First-principles data

compound  space group  experimental value  method  bulk elastic modulus [GPa]
VHf<sub>2</sub>O<sub>6</sub>  No. 136  -  r²SCAN+U  236
NaCaY2Mn2Zr2O12  Cc  -  r²SCAN  169
beryllium difluoride (BeF<sub>2</sub>)  No. 122  BeF2 (amorphous): bulk modulus = 19 GPa (adiabatic)  r²SCAN  12
HgCu<sub>3</sub>S<sub>8</sub>  No. 12  -  r²SCAN+rVV10  82
ScZr4Ti3Fe16  P-43m  -  r²SCAN  138
Fe<sub>5</sub>CrTi<sub>6</sub>N<sub>2</sub>  No. 74  -  r²SCAN  175
OsTi<sub>2</sub>LaK<sub>2</sub>O<sub>9</sub>  No. 164  -  r²SCAN+U  194
Ca<sub>3</sub>SbP  No. 161  -  r²SCAN  35
Ni<sub>4</sub>Si<sub>3</sub>B  No. 6  -  r²SCAN  195
VMn3Al2C2  P63/mmc  -  r²SCAN  147
FeTi<sub>2</sub>B<sub>6</sub>  No. 191  -  r²SCAN  252
BaK<sub>2</sub>Te<sub>2</sub>  No. 36  -  r²SCAN+rVV10  23
HgMnS2  C2/m  -  r²SCAN  37
Rh<sub>3</sub>Te<sub>8</sub>  No. 18  -  r²SCAN  66
NiV<sub>2</sub>H<sub>6</sub>  No. 8  -  r²SCAN  104
Zn7Fe22O40  Cm  -  r²SCAN+U  179
Ni<sub>2</sub>La<sub>5</sub>SrN<sub>6</sub>  No. 99  -  r²SCAN  116
BeB3N4  P-43m  -  r²SCAN  333
MnDySi  No. 129  -  r²SCAN  87
RuCo<sub>8</sub>BaSi<sub>4</sub>  No. 140  -  r²SCAN  166
B<sub>3</sub>C<sub>3</sub>N<sub>2</sub>  No. 115  -  r²SCAN  378
Fe<sub>2</sub>MnVTa<sub>2</sub>Sb<sub>3</sub>  No. 156  -  r²SCAN  139
Li3AlF6  C2/m  -  r²SCAN  49
Ti3Ta3Mn6Ge5Si  P-62m  -  r²SCAN  144
Y<sub>13</sub>Tm<sub>3</sub>O<sub>24</sub>  No. 1  -  r²SCAN  152
tetragonal cupric chromite  No. 141  bulk modulus = 152 GPa (powder, 300 K, diamond-cell X-ray diffraction in helium)  r²SCAN+U  189
KFe4N4  I4/m  -  r²SCAN  130
Al<sub>2</sub>GaZn<sub>4</sub>Mn<sub>4</sub>Mo<sub>2</sub>B<sub>2</sub>  No. 65  -  r²SCAN  127
Mn<sub>2</sub>V<sub>2</sub>C<sub>3</sub>  No. 166  -  r²SCAN  225
CdC<sub>2</sub>Br<sub>2</sub>  No. 166  -  r²SCAN+D4  41
CuSmO<sub>3</sub>  No. 62  -  r²SCAN+U  131
InMoO3  R-3  -  r²SCAN+U  189